Within PBEsol, LuNi4P2 [P42/mnm] is found to have a lattice constant a of 6.941 Å, a lattice constant c of 3.545 Å, a density of 9.173 g/cm³ and a mean distance to the nearest neighbour of 2.329 Å. Measurements on LuNi4P2 (P42/mnm) find a = 7.047, c = 3.583 Å (polycrystal, powder X-ray diffraction).
Within PET-OMat-S (machine-learned potential), Y<sub>2</sub>Sc<sub>2</sub>GaN<sub>5</sub> [Cm, no. 8] is found to have a volume of 12.7 Å³ per atom.
SnVS2Te2 [P-6m2] was studied in optB86b-vdW, where its calculated band gap equals 0.00 eV.
Within PBE+D4, wurtzite AlN [P63mc] (-1.5% biaxial strain in the (0001) plane) is found to have a calculated band gap of 4.61 eV. In experiments on unstrained AlN (adamantine, P63mc), the band gap is 6.2 eV (300 K).
Within PBEsol, K<sub>2</sub>Au<sub>3</sub> [Immm, no. 71] (+3.6% biaxial strain in the (001) plane) is found to have a volume of 27.5 Å³ per atom. In the lab, unstrained K2Au3 (Immm) shows a volume of 27.04 Å³/atom (diffraction).
zinc blende aluminium arsenide [F-43m, no. 216] was studied in PBEsol, where its longitudinal speed of sound in a polycrystal equals 5.806 km/s, its transverse speed of sound in a polycrystal equals 3.266 km/s and its elastic Debye temperature equals 381.3 K. Experimentally, it has a longitudinal speed of sound of 5.7 km/s (approximate, derived from GaAs/AlAs superlattice line frequencies with elastic model, along growth axis, Raman folded acoustic phonons) and a Debye temperature of 417 K (sphalerite).
ruthenium monosilicide (RuSi) [P6<sub>3</sub>/mmc, no. 194] (started as NiAs type) was studied in PBEsol, where its volume equals 14.0 Å³ per atom.
1T-PtS2 [P-3m1] was studied in LDA (remark: doubtful: it relaxed to a cell whose proportions differ from the given one's by over 8%), where its energy of formation equals -0.55 eV per atom. Measurements on it find a formation enthalpy of -0.3759 eV/atom.
Within GFN1-xTB (tight binding), Ga3AlAs4 [P3m1] (+3.6% uniaxial strain along [0001], other dimensions held) is found to have an energy relative to the unstrained cell of 10.27 meV/atom and a uniaxial stress, positive in tension of 3.779 GPa.
ordered Zr<sub>0.25</sub>Ti<sub>0.75</sub>O<sub>2</sub> [C222, no. 21] was studied in HSEsol, where its calculated band gap equals 3.64 eV.
Within r2SCAN, wurtzite lithium fluoride is found to have a calculated band gap of 8.45 eV. Measurements on LiF (rock salt, Fm-3m) find a band gap of 13.7 eV (mostly low-temperature values).
Within PW91, rutile tin(IV) oxide is found to have a lowest optical phonon at the zone centre (negative if imaginary) of 44.86 cm⁻¹.
HfSnS4 [P3m1] was studied in r2SCAN+D3(BJ), where its calculated smallest direct gap equals 2.139 eV.
Within PET-OMat-S (machine-learned potential), PdSn [Pnma] (+1% biaxial strain in the (100) plane) is found to have an energy relative to the unstrained cell of 0.627 meV/atom and a mean in-plane stress, positive in tension of 0.471 GPa.
rubidium tin tribromide (RbSnBr<sub>3</sub>) [Pm-3m, no. 221] was studied in PBE, where its Poisson's ratio (Hill average) equals 0.319, its longitudinal speed of sound in a polycrystal equals 2.881 km/s, its transverse speed of sound in a polycrystal equals 1.487 km/s and its elastic Debye temperature equals 144.5 K.
Within r2SCAN, AgAuSn [I4/mmm, no. 139] (-3% uniaxial strain along [110]) is found to have a density of states within about 0.2 eV of the Fermi level of 0.329 states/eV per atom.